DFT results

compound; symmetry; case; theory; remark; theoretical direct gap Eg,dir [eV]; expt.
NbW2ReSe8; Pmm2; -; DFT (LDA); -; 0.971; -
TaNb2VO10; P-4; (001) plane strained biaxially by -3.6%; mBJ; -; 3.113; -
YScAlN3; Amm2; P = 8 GPa; mBJ; -; 1.323; -
Al2TaNbO8; Pnc2; (100) plane strained biaxially by -0.75%; mBJ; -; 3.952; -
In3Ag5S4; Cm; -; DFT-PBE; doubtful: it relaxed to a cell whose proportions differ from the given one's by over 8%; 0.591; -
CdZn2Te3; I-4m2; shear strain of +3% between the [001] and [110] directions; HSEsol; -; 1.821; -
InScAsCl; R3m; -; DFT-r2SCAN; -; 1.731; -
LiC; Immm; biaxially strained by +4.5% in the (001) plane, cell otherwise fixed; DFT-PBEsol; -; 3.775; -
zinc-blende CdSe; F-43m; -0.5% uniaxial strain along [110]; PBE0; -; 2.029; unstrained CdSe (sphalerite, F-43m): band gap = 1.7 eV (300 K, direct)
WSSe; P3m1; -; HSE06@PBE; -; 1.233; WSSe (alloy, P63/mmc): optical gap = 1.77 eV (1 layer, micro-photoluminescence peak)
barium tetrafluorostannate; P21; using the PbSnF4 cell parameters; DFT-PBE; -; 4.041; -
In3GaSe4; I-42m; -; DFT-r2SCAN; -; 0.421; -